- WSnO4 [Pnna], -2.4% biaxial strain in the (010) plane: DFT-PBEsol volume 13.1 Å^3/atom; vs experiment: unstrained WSnO4 (Pnna): volume = 13.65 Å³/atom (diffraction)
- ordered Mg0.625Hg0.375S0.5Se0.5 [R3m], -3% biaxial strain parallel to (0001): DFT-PBE unit-cell parameter a 4.080 Å, lattice parameter c 84.66 Å, ρ 4.764 g/cm^3, mean nearest-neighbour (NN) spacing 2.527 Å, shortest Mg–X distance (X in the first shell) 2.460 Å, maximum first-shell Mg–neighbour separation r_max 2.595 Å
- Zr5C2N3 [R-3m], +2.4% biaxial strain parallel to (0001): r2SCAN+rVV10 computed E_gap 0.00 eV
- zinc-blende ZnS [F-43m]: DFT-r2SCAN (remark: doubtful: it includes the strain energy of another functional's geometry) total energy with respect to the P63mc structure -1.35 meV atom⁻¹
- BaLa2ZrO6 [P21/c]: DFT-PBEsol volume 16.8 Å^3/atom
- KScPb2Se6 [Amm2]: r2SCAN+rVV10 electronic density of states near the Fermi level (within about 0.2 eV) 0.170 states/eV per atom
- Ir2CoAl3 [C2/m], +2.4% uniaxial strain along [010], other dimensions held: DFT-PBEsol magnetic moment 0.03 μB per atom
- Ta5NbN6 [R3]: WC electronic density of states near the Fermi level (within about 0.4 eV) 0.260 states/eV per atom
- ordered Hg0.5Zn0.5S0.5Se0.5 [P3m1]: SevenNet-l3i5 (machine-learned potential) volume 25.3 Å^3/atom
- ZnZrN2 [Ima2]: DFT-PBE CBM effective mass 0.88 m₀
- AlNbO4 [P-4m2]: DFT-r2SCAN (remark: without LO-TO splitting) highest optical phonon frequency at Γ 744 cm^-1
- tungsten(VI) oxide (WO3) [Pm-3m]: DFT (LDA) ρ 7.067 g/cm^3, mean nearest-neighbour (NN) spacing 1.895 Å, unit-cell parameter a 3.791 Å, shortest W–X distance (X any atom) 1.895 Å; vs experiment: a = 3.772 Å (powder); WO3 (P21/c): density = 7.16 g/cm³ (specific gravity)